Calculations on HfZrCN in Cm (+1.6% uniaxial strain along [100]) with LDA yield a maximum distance from C to its first-shell neighbors of 2.293 Å and an average transverse strain of -0.366 %.

Calculations on Mn3AlB in Pm-3m (at 10 GPa) with r²SCAN yield a calculated E_gap of 0.00 eV.

Calculations on an atomically thin sheet of MoReS4 (isotropic in-plane strain of -1.5%) with r²SCAN+SOC yield a DOS within ~0.2 eV of EF of 0.416 states/eV per atom.

Calculations on SnGeO4 in Cmmm, no. 65 with PBE yield a length of lattice vector a of 6.526 Å, a lattice parameter b of 6.642 Å, a c of 3.082 Å, a density ρ of 6.347 g cm⁻³ and an average nearest-neighbour interatomic distance of 1.951 Å.

With SevenNet-l3i5+D3(BJ) (machine-learned potential), we obtain for ilmenite zinc tin trioxide ((10-10)-plane biaxial strain: +0.5%) a volume per atom of 11.7 A^3/atom.

Calculations on AlH3 in R-3c (+1% uniaxial strain along [0001]) with PBEsol yield an effective mass of electrons of 0.30 m₀.

Calculations on Mg3ZnTe4 in P-43m, no. 215 ((111)-plane biaxial strain: -1%) with PET-OMat-S+D3(BJ) (machine-learned potential) yield a volume per atom of 31.5 A^3/atom.

With HSE06@PBE, we obtain for an atomically thin sheet of molybdic anhydride (isotropic in-plane strain of +1%) a calculated direct gap Eg,dir of 4.559 eV.

Calculations on SnWO5 in I4mm (at 3 GPa) with PET-OMat-S (machine-learned potential) yield a volume per atom of 18.7 A^3/atom.

Calculations on stishovite (SiO2) in P42/mnm with PBEsol+D3 yield a calculated direct gap Eg,dir of 5.026 eV. When SiO2 (P42/mnm) is measured, the optical gap is 8.75 eV (single crystal, 290 K, optical absorption threshold).

Calculations on Pt3Au in Pm-3m, no. 221 with PBEsol (remark: without LO-TO splitting) yield a highest-frequency Γ mode without LO–TO splitting of 186 1/cm.

With PBE+rVV10L, we obtain for Ba2SrHfTi2O9 in Cmmm an effective mass of electrons of 0.69 m₀.